Computed values

* cubic zinc(II) sulfide: GW (G₀W₀@LDA) calculated minimum direct band gap 3.396 eV; vs measured: band gap = 3.67 eV (cubic, 298 K)
* NaSrIn3P4 in P-43m: GGA-PBE calculated minimum direct band gap 0.267 eV
* AlGa3N4 in Pm: GGA-PBE calculated minimum direct band gap 2.218 eV; vs measured: AlGa3N4 (alloy, P63mc): band gap = 3.95 eV (film, 106 nm, 300 K, spectroscopic ellipsometry)
* Al2PCl in P3m1: DFT-LDA calculated minimum direct band gap 0.835 eV
* Na2PtO2 in Immm: GGA-PBEsol calculated minimum direct band gap 1.868 eV
* ordered Zr0.5Ti0.5O2 in P-3m1: r²SCAN calculated minimum direct band gap 3.944 eV; vs measured: Zr0.5Ti0.5O2 (alloy, Pbcn): band gap = 3.65 eV (diffuse reflectance at room temperature)
* Mg2HgS2Se in Cm, on the lattice of Cd2HgS2Se: GGA-PBE calculated minimum direct band gap 1.245 eV
* ordered LiTa0.5Nb0.5O3 in Amm2, at 5 GPa: GGA-PBEsol calculated minimum direct band gap 3.406 eV
* A-lanthanum(III) oxide, +3% uniaxial strain along [11-20], other dimensions held: HSE06@PBE calculated minimum direct band gap 5.834 eV; vs measured: La2O3 (C-form, Ia-3): optical gap = 5.6 eV (film, onset of strong absorption, UV absorption edge)
* beta-trisilicon tetranitride, started as P63/m: HSE06@PBE calculated minimum direct band gap 5.955 eV; vs measured: Si3N4 (Fd-3m): band gap = 4.85 eV (powder, soft X-ray emission and absorption)
* beta-cuprous mercuric iodide: PBEsol0 calculated minimum direct band gap 2.125 eV; vs measured: Cu2HgI4 (I-42m): band gap = 1.96 eV (film, optical measurement)
* Ga6AlSb7 in Imm2, at 3 GPa: r²SCAN calculated minimum direct band gap 0.933 eV